First-principles data

mBJ predicts that rhombohedral F2H2InLi (R3m) has a me* of 0.74 m_e.

r2SCAN meta-GGA predicts that MoSn2Te6 (R-3) (remark: doubtful: it includes the strain energy of another functional's geometry) has a formation energy from the elements of -0.13 eV atom⁻¹.

DFT (PBEsol) gives BiPO4 (Cmcm) (at 6 GPa) a V/N of 12.6 Å³ per atom. When BiPO4 (P21/m) at ambient pressure is measured, the volume is 13.44 Å³/atom (diffraction).

r2SCAN meta-GGA predicts that monoclinic AlNi (C2/m) (ε_biax = +2% in the (010) plane, all other strains zero) has a density of states within about 0.2 eV of the Fermi energy of 0.508 states/eV per atom and an average in-plane stress (tensile positive) of 6.760 GPa.

DFT (PBEsol) gives orthorhombic FeNi4Pd2Pt (Pmm2) (+1% biaxial strain parallel to (010)) a V/N of 12.4 Å³ per atom.

r2SCAN meta-GGA gives rhombohedral BaO8Sr2V2 (R-3m) a net spin moment of 0.00 μ_B/atom.

DFT (PBE) gives orthorhombic LaSi2Ti (Pmn21) a maximum first-shell La–neighbour separation r_max of 3.185 Å.

optB88-vdW predicts that trigonal ordered In0.125Ga0.875Se (P3m1) (ε_biax = -4.5% in the (0001) plane, all other strains zero) has a computed minimum vertical band gap of 1.379 eV.

PBE+D3(BJ) predicts that hexagonal AlBN2 (P-6m2) (at 1.5 GPa) has a V/N of 11.6 Å³ per atom.

r2SCAN meta-GGA gives orthorhombic GeSi5 (Pmma) (at 1.5 GPa) a computed band gap of 0.73 eV.

r2SCAN meta-GGA predicts that tetragonal AlGeLa (I41md) has an elastic constant C33 of 172.5 GPa, an elastic constant C44 of 59.06 GPa, a VRH Poisson's ratio of 0.225, a longitudinal sound velocity vl (polycrystalline) of 5.062 km s⁻¹, an isotropic aggregate VS of 3.016 km s⁻¹ and a Debye temperature from elastic constants of 346.6 K. Experiment gives AlGeLa (I41md) a Debye temperature of 436 K (LaPtSi-type tetragonal, calorimetric, heat capacity).

DFT (PBE) predicts that rhombohedral BiFe2O6Ti (R3) (-0.75% uniaxial strain parallel to [11-20]) (remark: doubtful: the cells may differ in a second way, such as a distortion that only some of them made, so their differences needn't come from the stated change) has a c of 14.46 Å, a density of 6.532 g/cm³, a mean nearest-neighbour (NN) spacing of 1.979 Å, a shortest bond length from O to its first coordination sphere of 1.903 Å, a maximum first-shell O–neighbour separation r_max of 2.303 Å and an average transverse strain of 0.446 %.

DFT (PBE) predicts that Ba2ZrSnO6 (P4/mmm) has a minimum optical phonon frequency ω_min at the Γ point (imaginary modes negative) of 83.54 1/cm.

SevenNet-0 (machine-learned potential) gives tetragonal AgCo2Ni (P4mm) a minimum optical phonon frequency ω_min at the Γ point (imaginary modes negative) of 94.77 1/cm.

HSE06@PBE gives orthorhombic AsCaCdI (Pmm2) (+2% uniaxial strain parallel to [001]) a computed band gap of 1.65 eV.

DFT (PBE) predicts that trigonal ordered InAs0.25Sb0.75 (P3m1) has a V/N of 34.8 Å³ per atom.

r2SCAN meta-GGA gives trigonal CdSSeZn (P3m1) (-2.4% uniaxial strain parallel to [0001]) an energy relative to the unstrained structure of 4.178 meV/atom and a σ_uniaxial (tensile > 0) of -2.227 GPa.

SevenNet-0 (machine-learned potential) gives FePtNi2 (Pmm2) a V/N of 12.3 Å³ per atom.

rSCAN predicts that CdMnSeTe (R-3m) has a density of states within about 0.2 eV of the Fermi energy of 0.427 states/eV per atom, a spin polarization near the Fermi level of -7.29 % and a highest spin moment of any atom of 4.187 Bohr magnetons.

PET-OMAD-S (machine-learned potential) gives monoclinic HgS2Se2SnZn (C2) a V/N of 25.2 Å³ per atom.

HSE06@PBE predicts that hexagonal LiRb5Se3 (P-62m) (at 2 GPa) has a computed minimum vertical band gap of 2.214 eV.

DFT (PBEsol) predicts that wurtzite InN (P63mc) (-1.5% biaxial strain in the (0001) plane) has a minimum optical phonon frequency ω_min at the Γ point (imaginary modes negative) of 80.50 1/cm.

RPBE predicts that a freestanding sheet of ordered GeTe0.5Se0.5 (uniaxially strained by -1% along a shortest lattice vector) (remark: doubtful) has a me* of 0.17 m_e.

HSE06 hybrid DFT predicts that Mg2SnSiN4 (Aem2) has a computed band gap of 2.69 eV.